Computed values

r2SCAN gives InGaZnO4 (space group R3m) a volume of 11.7 Å³ per atom.
PET-OMAD-S (machine-learned potential) gives CrMn$_3$Ni$_2$ (space group Amm2, no. 38) (+0.8% biaxial strain in the (001) plane) a volume of 10.5 Å³ per atom.
r2SCAN predicts that Au$_3$PdSn$_3$ (space group R$\bar{3}$, no. 148) has a volume of 22.8 Å³ per atom.
OFR2 predicts that HfPo (space group Fm$\bar{3}$m, no. 225) has a volume of 26.3 Å³ per atom. When HfPo (P63/mmc) is measured, the volume is 23.95 Å³/atom (diffraction).
rev-vdW-DF2 gives SnMoSe$_4$ (space group Cm, no. 8) a volume of 23.2 Å³ per atom.
PBEsol predicts that ScPt$_5$Sb (space group P4/mmm, no. 123) (at 4.5 GPa) has a volume of 16.6 Å³ per atom.
GFN1-xTB (tight binding) gives Ti$_6$O (space group P$\bar{3}$1m, no. 162) (-1% uniaxial strain along [0001]) a volume of 15.7 Å³ per atom. Experimentally, unstrained Ti6O (P-31m) has a volume of 15.43 Å³/atom (diffraction).
PBEsol gives Ti$_4$ZrC$_4$ (space group I4/m, no. 87) a volume of 11.7 Å³ per atom.
r2SCAN predicts that Ti$_3$GaC (space group Pm$\bar{3}$m, no. 221) has a volume of 14.3 Å³ per atom.
r2SCAN predicts that Hf$_4$InAl (space group Cmmm, no. 65) has a volume of 21.0 Å³ per atom.
PBEsol gives Ca$_3$Al$_3$Sn$_2$NbO$_{14}$ (space group P321, no. 150) a volume of 12.6 Å³ per atom.
r2SCAN predicts that Ir$_3$Al (space group I4/mcm, no. 140) has a volume of 14.1 Å³ per atom.
PET-OMAD-S (machine-learned potential) predicts that Zr6SiAs2 (space group P-62m) has a volume of 19.3 Å³ per atom.
SevenNet-l3i5 (machine-learned potential) gives NaLi2Rh3S6 (space group R-3) (-0.8% uniaxial strain along [0001]) a volume of 16.8 Å³ per atom.
r2SCAN gives Pb3O4 (space group Pbam) a volume of 17.0 Å³ per atom. Experiment gives Pb3O4 (P42/mbc) a volume of 18.20 Å³/atom (293 K, diffraction).
r2SCAN predicts that Pt$_3$Cu$_4$ (space group R3m, no. 160) has a volume of 13.4 Å³ per atom.
r²SCAN+D3(BJ) gives C$_{10}$H$_{14}$O$_4$Pt (space group P$\bar{1}$, no. 2) a volume of 9.1 Å³ per atom. Experimentally, it has a volume of 9.54 Å³/atom (200 K, diffraction).
r2SCAN predicts that BeNa$_2$GeS$_4$ (space group I$\bar{4}$, no. 82) has a volume of 20.6 Å³ per atom.
PET-OMAD-S (machine-learned potential) gives ScV$_2$Al$_4$ (space group I4/mmm, no. 139) (at 8 GPa) a volume of 14.7 Å³ per atom.
PET-OMat-S (machine-learned potential) predicts that InB$_2$NAs$_2$ (space group P3m1, no. 156) has a volume of 14.9 Å³ per atom.
r2SCAN gives Co$_2$Sn$_3$Pb (space group Pn$\bar{3}$m, no. 224) a volume of 20.1 Å³ per atom.
PBEsol gives Ti$_3$Co$_2$Cu (space group P4/mmm, no. 123) a volume of 13.1 Å³ per atom.
r2SCAN gives HfV$_3$Ga$_2$C$_2$ (space group P3m1, no. 156) a volume of 12.9 Å³ per atom.
HSE06 predicts that ZrV$_2$C$_2$ (space group Immm, no. 71) has a volume of 12.1 Å³ per atom.